1. Cu2FeAlO5 (P2/c, No. 13): r²SCAN+U V/N 10.3 Å³ per atom
2. Mn4RhAl (Amm2, No. 38): r2SCAN V/N 14.1 Å³ per atom
3. SrCuMn2O5 (P21/c, No. 14): r²SCAN+U V/N 11.6 Å³ per atom
4. SrTiO (Pmma, No. 51): r2SCAN V/N 17.4 Å³ per atom
5. Mg2ZrO4 (P2/c, No. 13): r2SCAN V/N 10.8 Å³ per atom
6. Ag2TiWO6 (C2/c, No. 15), treated as non-magnetic: r2SCAN V/N 13.3 Å³ per atom
7. Y4CoSi2 (I4/mmm, No. 139): r2SCAN V/N 23.5 Å³ per atom
8. scheelite-type holmium vanadate: r2SCAN V/N 11.6 Å³ per atom [experiment: HoVO4 (I41/amd): volume 13.30 Å³/atom (diffraction)]
9. Y2WN4 (Pc, No. 7): r2SCAN V/N 13.4 Å³ per atom
10. indium tellurate (P321, No. 150), treated as non-magnetic: r2SCAN V/N 12.4 Å³ per atom
11. Ba2AgAu6 (P31m): r2SCAN V/N 25.0 Å³ per atom
12. Fe3GaN4 (I-42m): r2SCAN V/N 11.2 Å³ per atom
13. ThCo2Tl (Pmma, No. 51): r2SCAN V/N 19.9 Å³ per atom
14. Cu3GaO6 (P-3m1, No. 164): r2SCAN V/N 10.2 Å³ per atom
15. thulium sesquisulfide (Immm, No. 71): r2SCAN V/N 24.8 Å³ per atom [experiment: Tm2S3 (R-3c): volume 24.11 Å³/atom (diffraction)]
16. FeNi2Pt2 (P4/m): r2SCAN V/N 13.0 Å³ per atom
17. Mg5SiP2 (R-3m, No. 166): r2SCAN V/N 20.1 Å³ per atom
18. TaRu (P2/m): r2SCAN V/N 15.7 Å³ per atom [experiment: TaRu (P4/mmm): volume 15.79 Å³/atom (diffraction)]
19. Hf3MoAs6 (P21/m, No. 11): r²SCAN+rVV10 V/N 18.2 Å³ per atom
20. Y5Pt2Bi (Amm2): r2SCAN V/N 28.0 Å³ per atom
21. LiZn2AlTe4 (I-42m, No. 121): r²SCAN+rVV10 V/N 28.7 Å³ per atom
22. Ba3Sn3N4 (I4mm): r2SCAN V/N 25.5 Å³ per atom
23. Cu4SnTe4 (P1, No. 1): r²SCAN+rVV10 V/N 25.2 Å³ per atom
24. Mo2Sb2Te (Pbcn, No. 60), treated as non-magnetic: r²SCAN+rVV10 V/N 20.5 Å³ per atom
25. Sc2GaB2 (C2/m, No. 12): r2SCAN V/N 14.1 Å³ per atom
26. Nb2S5 (P21/m, No. 11): r²SCAN+rVV10 V/N 20.1 Å³ per atom
27. MgTaSbO6 (Pmn21, No. 31): r²SCAN+rVV10 V/N 11.2 Å³ per atom
28. ZrVZn (P-4m2): r2SCAN V/N 16.8 Å³ per atom
29. CoO(CO2)F (P-1, No. 2): r²SCAN+U+rVV10 V/N 11.9 Å³ per atom
30. Cs2ErInBr6 (P21/c): r²SCAN+rVV10 V/N 38.6 Å³ per atom
31. MnFe3In4O12 (P21/m, No. 11): r²SCAN+U+rVV10 V/N 11.7 Å³ per atom
32. MgCo (P4/mmm, No. 123): r2SCAN V/N 15.5 Å³ per atom [experiment: MgCo (Fd-3m): volume 15.57 Å³/atom (diffraction)]